orthorhombic manganese(IV) oxide (Pbcn) (double counting: following, bands: pbesol, kelvin: 600, wavelength: 633) was studied in PBEsol+DMFT at 600 K with no U on the anions, where its paramagnetic-phase gap from DMFT optics equals 1.2 eV, its DMFT reflectance at 633 nm equals 33 %, its DMFT absorption coefficient at 633 nm equals 17.8 per μm, its photon energy at α = 5 × 10⁴ cm⁻¹ for an insulator in DMFT equals 1.4 eV and its DMFT-calculated solar absorptivity of the insulator at a film thickness of 200 nm equals 67 %. In experiments on MnO2 (pyrolusite, P42/mnm), the band gap is 0.25 eV. rhombohedral NiCoMn₂O₆ (R3) (double counting: following, bands: r2scan, kelvin: 600, wavelength: 633) was studied in r2SCAN+DMFT at 600 K with no U on the anions, where its paramagnetic-phase gap from DMFT optics equals 1.8 eV, its DMFT reflectance at 633 nm equals 24 %, its DMFT absorption coefficient at 633 nm equals 5.9 per μm, its photon energy at α = 5 × 10⁴ cm⁻¹ for an insulator in DMFT equals 1.9 eV and its DMFT-calculated solar absorptivity at a film thickness of 200 nm equals 39 %. ilmenite-type NiMnO₃ (R3̄) (double counting: following, bands: r2scan, kelvin: 600, wavelength: 633) was studied in r2SCAN+DMFT at 600 K with no U on the anions, where its paramagnetic-phase gap from DMFT optics equals 1.8 eV, its DMFT absorption coefficient at 633 nm equals 4.0 per μm and its DMFT-calculated solar absorptivity at a film thickness of 200 nm equals 37 %. In experiments on NiMnO3 (rhombohedral, R-3), the band gap is 2.2 eV (nanostructure, UV-visible absorption). Within r2SCAN+DMFT at 600 K with no U on the anions, rhombohedral NiPdO₃ (R3̄) (double counting: following, bands: r2scan, kelvin: 600, wavelength: 633) is found to have a paramagnetic-phase gap from DMFT optics of 1.3 eV, a DMFT reflectance at 633 nm of 38 %, a DMFT absorption coefficient at 633 nm of 26.2 per μm, a photon energy at α = 5 × 10⁴ cm⁻¹ for an insulator in DMFT of 1.3 eV and a DMFT-calculated solar absorptivity at a film thickness of 200 nm of 69 %. orthorhombic lanthanum titanium trioxide (Pnma) (double counting: following, bands: r2scan, kelvin: 600, wavelength: 633) was studied in r2SCAN+DMFT at 600 K with no U on the anions (remark: as a metal, which may be false), where its paramagnetic-phase gap from DMFT optics equals 0.0 eV and its DMFT reflectance at 633 nm equals 12 %. In the lab, LaTiO3 (orthorhombic perovskite, Pnma) shows a band gap of 0.2 eV (Mott gap). trigonal Ta₆V₃O₁₁ (P3̄m1) (double counting: following, bands: r2scan, kelvin: 600, wavelength: 633) was studied in r2SCAN+DMFT at 600 K with no U on the anions, where its paramagnetic-phase gap from DMFT optics equals 1.4 eV, its DMFT reflectance at 633 nm equals 32 %, its DMFT absorption coefficient at 633 nm equals 5.8 per μm, its photon energy at α = 5 × 10⁴ cm⁻¹ for an insulator in DMFT equals 1.9 eV and its DMFT-calculated solar absorptivity of the insulator at a film thickness of 200 nm equals 50 %. Within r2SCAN+DMFT at 600 K with no U on the anions, orthorhombic Ni₇O₈ (Cmmm) (double counting: following, bands: r2scan, kelvin: 600, wavelength: 633) (remark: as a metal, which may be false) is found to have a paramagnetic-phase gap from DMFT optics of 0.0 eV, a DMFT reflectance at 633 nm of 16 %, a DMFT absorption coefficient at 633 nm of 13.6 per μm, a ∫σ_DMFT(ω)dω/∫σ_band(ω)dω for ħω below 0.5 eV of 6 %, a solar absorptivity of the planar metal surface from dynamical mean-field theory of 81 % and a light transmittance τv (metal film, thickness 10 nm, DMFT) of 74 %. Within r2SCAN+DMFT at 600 K with no U on the anions, monoclinic CrTiO₃ (C2) (double counting: following, bands: r2scan, kelvin: 600, wavelength: 633) (remark: as a metal, which may be false) is found to have a paramagnetic-phase gap from DMFT optics of 0.0 eV, a DMFT reflectance at 633 nm of 18 %, a DMFT absorption coefficient at 633 nm of 16.9 per μm, a ∫σ_DMFT(ω)dω/∫σ_band(ω)dω for ħω below 0.5 eV of 52 %, a solar absorptivity of the planar metal surface from dynamical mean-field theory of 77 % and a light transmittance τv (metal film, thickness 10 nm, DMFT) of 72 %.